First-principles data

At the PET-OMat-S (machine-learned potential) level, tetragonal FeIr₈ (No. 139) shows a c44 of 246.3 GPa, a Hill-averaged Poisson ratio of 0.185, a polycrystalline longitudinal elastic wave velocity vl of 5.056 km s⁻¹, an aggregate shear-wave velocity VS of 3.145 km s⁻¹ and a Debye temperature from elastic wave velocities of 426.9 K.
According to SevenNet-0 (machine-learned potential), trigonal PtLiRbF₆ (No. 149) has a c44 of 11.74 GPa, a Hill-averaged Poisson ratio of 0.317, a polycrystalline longitudinal elastic wave velocity vl of 3.050 km s⁻¹, an aggregate shear-wave velocity VS of 1.578 km s⁻¹ and a Debye temperature from elastic wave velocities of 204.3 K.
At the MACE-MPA-0 (machine-learned potential) level, rhombohedral Al₂CoFe₄ (No. 166) shows a c44 of 76.45 GPa, a Hill-averaged Poisson ratio of 0.263, a polycrystalline longitudinal elastic wave velocity vl of 6.290 km s⁻¹, an aggregate shear-wave velocity VS of 3.567 km s⁻¹ and a Debye temperature from elastic wave velocities of 516.9 K.
According to DFT-PBEsol, tetragonal Pb₃PtBa (No. 107) has a c44 of 13.76 GPa, a Hill-averaged Poisson ratio of 0.372, a polycrystalline longitudinal elastic wave velocity vl of 2.697 km s⁻¹, an aggregate shear-wave velocity VS of 1.219 km s⁻¹ and a Debye temperature from elastic wave velocities of 132.9 K.
According to SevenNet-0 (machine-learned potential), hexagonal ZnMn₃Ge₂ (No. 191) has a c44 of 51.93 GPa, a Hill-averaged Poisson ratio of 0.298, a polycrystalline longitudinal elastic wave velocity vl of 4.075 km s⁻¹, an aggregate shear-wave velocity VS of 2.185 km s⁻¹ and a Debye temperature from elastic wave velocities of 295.1 K.
At the PET-OMat-S (machine-learned potential) level, tetragonal Al₃Ir₄Ti (No. 123) shows a c44 of 111.6 GPa, a Hill-averaged Poisson ratio of 0.289, a polycrystalline longitudinal elastic wave velocity vl of 5.324 km s⁻¹, an aggregate shear-wave velocity VS of 2.901 km s⁻¹ and a Debye temperature from elastic wave velocities of 398.2 K.
According to MACE-MPA-0 (machine-learned potential), tetragonal CoFe₃Hf₄ (No. 123) has a c44 of 73.10 GPa, a Hill-averaged Poisson ratio of 0.269, a polycrystalline longitudinal elastic wave velocity vl of 4.437 km s⁻¹, an aggregate shear-wave velocity VS of 2.493 km s⁻¹ and a Debye temperature from elastic wave velocities of 332.0 K.
At the MACE-MPA-0 (machine-learned potential) level, Ti2Ni12Si7 (P-3) shows a c44 of 91.15 GPa, a Hill-averaged Poisson ratio of 0.335, a polycrystalline longitudinal elastic wave velocity vl of 6.004 km s⁻¹, an aggregate shear-wave velocity VS of 2.993 km s⁻¹ and a Debye temperature from elastic wave velocities of 435.5 K.
At the DFT-PBEsol level, HgPb4S3Se2 (I4/mmm) shows a c44 of 11.16 GPa, a Hill-averaged Poisson ratio of 0.290, a polycrystalline longitudinal elastic wave velocity vl of 3.118 km s⁻¹, an aggregate shear-wave velocity VS of 1.695 km s⁻¹ and a Debye temperature from elastic wave velocities of 189.9 K.
At the PET-OMat-S (machine-learned potential) level, rhombohedral Hg₃CdS₃Te (No. 160) shows a c44 of 12.68 GPa, a Hill-averaged Poisson ratio of 0.349, a polycrystalline longitudinal elastic wave velocity vl of 3.086 km s⁻¹, an aggregate shear-wave velocity VS of 1.487 km s⁻¹ and a Debye temperature from elastic wave velocities of 161.7 K.
At the MACE-MPA-0 (machine-learned potential) level, rhombohedral Ir₂Sc₄Li (No. 166) shows a c44 of 43.94 GPa, a Hill-averaged Poisson ratio of 0.352, a polycrystalline longitudinal elastic wave velocity vl of 4.465 km s⁻¹, an aggregate shear-wave velocity VS of 2.136 km s⁻¹ and a Debye temperature from elastic wave velocities of 266.8 K.
According to DFT-PBEsol, cubic Sn₃Y has a c44 of 32.17 GPa, a Hill-averaged Poisson ratio of 0.359, a polycrystalline longitudinal elastic wave velocity vl of 3.535 km s⁻¹, an aggregate shear-wave velocity VS of 1.656 km s⁻¹ and a Debye temperature from elastic wave velocities of 189.7 K. As measured, it has a Debye temperature of 210 K (calorimetric).
At the MEAM (force field) level, rhombohedral NiCoFe₅ (No. 160) shows a c44 of 45.14 GPa, a Hill-averaged Poisson ratio of 0.363, a polycrystalline longitudinal elastic wave velocity vl of 5.615 km s⁻¹, an aggregate shear-wave velocity VS of 2.601 km s⁻¹ and a Debye temperature from elastic wave velocities of 385.7 K.
At the PET-OMat-S (machine-learned potential) level, trigonal Nb₃TiHf₂C₂ (No. 156) shows a c44 of 24.79 GPa and a Hill-averaged Poisson ratio of 0.447.
At the PET-MAD-S 1.6 (machine-learned potential) level, tetragonal Zn₄Sr₂GeSi₃ (No. 115) shows a c44 of 35.57 GPa, a Hill-averaged Poisson ratio of 0.272, a polycrystalline longitudinal elastic wave velocity vl of 4.654 km s⁻¹, an aggregate shear-wave velocity VS of 2.604 km s⁻¹ and a Debye temperature from elastic wave velocities of 321.6 K.
According to PET-OMat-S (machine-learned potential), tetragonal CdGaFe₆ (No. 123) (on the lattice of Fe6GaIn) has a c44 of 94.67 GPa and a Hill-averaged Poisson ratio of 0.324.
According to PET-OMat-S (machine-learned potential), tetragonal SnGa₇Ba₂ (No. 115) has a c44 of 30.64 GPa, a Hill-averaged Poisson ratio of 0.293, a polycrystalline longitudinal elastic wave velocity vl of 3.401 km s⁻¹, an aggregate shear-wave velocity VS of 1.842 km s⁻¹ and a Debye temperature from elastic wave velocities of 210.7 K.
According to PET-OMat-S (machine-learned potential), trigonal Al₂Cr₃MoC₂ (No. 156) has a c44 of 114.4 GPa, a Hill-averaged Poisson ratio of 0.235, a polycrystalline longitudinal elastic wave velocity vl of 7.390 km s⁻¹, an aggregate shear-wave velocity VS of 4.351 km s⁻¹ and a Debye temperature from elastic wave velocities of 631.7 K.
At the PET-OMat-S (machine-learned potential) level, tetragonal RuTa₂Ge₂ (No. 127) shows a c44 of 86.73 GPa, a Hill-averaged Poisson ratio of 0.306, a polycrystalline longitudinal elastic wave velocity vl of 4.903 km s⁻¹, an aggregate shear-wave velocity VS of 2.594 km s⁻¹ and a Debye temperature from elastic wave velocities of 341.3 K.
According to MACE-MPA-0 (machine-learned potential), trigonal SnMgCl₆ (No. 149) has a c44 of 15.29 GPa, a Hill-averaged Poisson ratio of 0.265, a polycrystalline longitudinal elastic wave velocity vl of 4.037 km s⁻¹, an aggregate shear-wave velocity VS of 2.281 km s⁻¹ and a Debye temperature from elastic wave velocities of 260.8 K.
At the MACE-MPA-0 (machine-learned potential) level, rhombohedral Al₅In₂P₅N₂ (No. 160) shows a c44 of 27.48 GPa, a Hill-averaged Poisson ratio of 0.404 and a hardness (Vickers, empirical estimate) of 2.674 GPa.
At the SevenNet-0 (machine-learned potential) level, tetragonal ZrAl₂SrO₆ (No. 123) shows a c44 of 110.2 GPa, a Hill-averaged Poisson ratio of 0.270, a polycrystalline longitudinal elastic wave velocity vl of 8.109 km s⁻¹, an aggregate shear-wave velocity VS of 4.551 km s⁻¹ and a Debye temperature from elastic wave velocities of 691.3 K.
According to DFT-r2SCAN, rhombohedral lutetium scandium oxide (LuScO₃) (No. 161) has a c44 of 84.98 GPa, a Hill-averaged Poisson ratio of 0.293, a polycrystalline longitudinal elastic wave velocity vl of 6.286 km s⁻¹, an aggregate shear-wave velocity VS of 3.400 km s⁻¹, a Debye temperature from elastic wave velocities of 486.4 K and a maximum zone-centre phonon frequency ω_max of the modelled cell of 642.0 cm-1.
According to SevenNet-l3i5 (machine-learned potential), Hf2VSn (P4/mmm) (remark: doubtful: it relaxed to a cell whose proportions differ from the given one's by over 8%) has a c44 of 22.06 GPa, a Hill-averaged Poisson ratio of 0.420, a polycrystalline longitudinal elastic wave velocity vl of 3.331 km s⁻¹, an aggregate shear-wave velocity VS of 1.240 km s⁻¹ and a Debye temperature from elastic wave velocities of 156.1 K.
At the PET-OMat-S (machine-learned potential) level, hexagonal GaMnVC (No. 187) shows a c44 of 117.0 GPa, a Hill-averaged Poisson ratio of 0.224, a polycrystalline longitudinal elastic wave velocity vl of 6.607 km s⁻¹, an aggregate shear-wave velocity VS of 3.941 km s⁻¹ and a Debye temperature from elastic wave velocities of 574.5 K.
At the MACE-MPA-0 (machine-learned potential) level, BaSnO3 (R-3) shows a c44 of 29.02 GPa, a Hill-averaged Poisson ratio of 0.328, a polycrystalline longitudinal elastic wave velocity vl of 4.618 km s⁻¹, an aggregate shear-wave velocity VS of 2.338 km s⁻¹ and a Debye temperature from elastic wave velocities of 304.1 K. In the lab, BaSnO3 (Pm-3m) shows a longitudinal speed of sound of 6.37 km/s (at 95% of full density, at room temperature, by ultrasonic pulse-echo, on a polycrystal), a transverse speed of sound of 3814 m/s (ceramic, 95% dense, ultrasonic pulse-echo) and a Debye temperature of 497 K (single crystal, calorimetric, flux-grown, undoped). In the lab, BaSnO3 (cubic, Pm-3m) shows a Poisson's ratio of 0.22 (ceramic).
According to DFT-PBEsol, tetragonal MgGeS₂ (No. 123) has a c44 of 36.41 GPa, a Hill-averaged Poisson ratio of 0.229, a polycrystalline longitudinal elastic wave velocity vl of 6.208 km s⁻¹, an aggregate shear-wave velocity VS of 3.680 km s⁻¹ and a Debye temperature from elastic wave velocities of 461.1 K.
At the PET-OMat-S (machine-learned potential) level, tetragonal BeMgGe₂P₄ (No. 82) (on the lattice of MgBeSi2P4) shows a c44 of 54.22 GPa, a Hill-averaged Poisson ratio of 0.298, a polycrystalline longitudinal elastic wave velocity vl of 6.628 km s⁻¹, an aggregate shear-wave velocity VS of 3.554 km s⁻¹ and a Debye temperature from elastic wave velocities of 442.8 K.
At the SevenNet-0 (machine-learned potential) level, rhombohedral CuCoW₂Nb₄ (No. 166) shows a c44 of 25.57 GPa, a Hill-averaged Poisson ratio of 0.435, a polycrystalline longitudinal elastic wave velocity vl of 4.688 km s⁻¹, an aggregate shear-wave velocity VS of 1.588 km s⁻¹ and a Debye temperature from elastic wave velocities of 213.7 K.
At the Stillinger-Weber (force field) level, rhombohedral HgCdSSe (No. 160) shows a c44 of 25.11 GPa, a Hill-averaged Poisson ratio of 0.295, a polycrystalline longitudinal elastic wave velocity vl of 3.797 km s⁻¹, an aggregate shear-wave velocity VS of 2.046 km s⁻¹ and a Debye temperature from elastic wave velocities of 228.5 K.
At the PET-OMat-S (machine-learned potential) level, tetragonal AlPt₅Ti₄ (No. 123) shows a c44 of 98.15 GPa, a Hill-averaged Poisson ratio of 0.308, a polycrystalline longitudinal elastic wave velocity vl of 4.767 km s⁻¹, an aggregate shear-wave velocity VS of 2.509 km s⁻¹ and a Debye temperature from elastic wave velocities of 336.2 K.
According to DFT (LDA), rhombohedral LiBrF₆ (No. 166) has a c44 of -548.1 GPa.